Calculated properties

formula  space group  case  functional  result  experimental value
C49 TiSi2 (100) surface  #63  3.5 Å thick  optB88-vdW  density of states within about 0.2 eV of the Fermi energy 1.154 states/eV per atom  -
β-GaSe  -  2D slab, 2L  HSE06@PBE  computed VBM–CBM gap 2.36 eV  GaSe (P63/mmc): band gap = 2.3 eV (film, 3 layers, 77 K, scanning tunnelling spectroscopy)
cubic Cs3AlF6  -  neutral aluminum vacancy, 40-atom supercell  DFT-r2SCAN  total spin moment ms of the cell 3 Bohr magnetons; maximum atom-resolved spin moment 0.406 Bohr magnetons  -
TlGaSeTe  -  As substituting for Te in a sheet, 25% As  DFT-PBEsol  density of states within about 0.4 eV of the Fermi energy 0.148 states/eV per atom  -
tetragonal GdYN2 (110) surface  #123  9.8 Å thick  DFT (LDA)  total magnetic moment per atom 1.75 μB/atom  -
Be3ZnO4  Amm2  (110) surface, 6.4 Å film  SevenNet-0 (machine-learned potential)  surface energy per unit area 1.04 J/m^2  -
HfSnS4  P3m1  -  PBE0  computed widest band gap in the vicinity of the Fermi level 2.594 eV; computed HOMO-LUMO energy gap ΔEHL 2.594 eV  -
tetragonal HfCoNiSi2  #119  -  DFT-PBE  lattice constant a 3.737 Å; cell parameter along the c axis 9.706 Å; crystallographic density Dx 8.629 g/cc; mean nearest-neighbour (NN) spacing 2.383 Å; shortest interatomic distance d_min 2.258 Å  -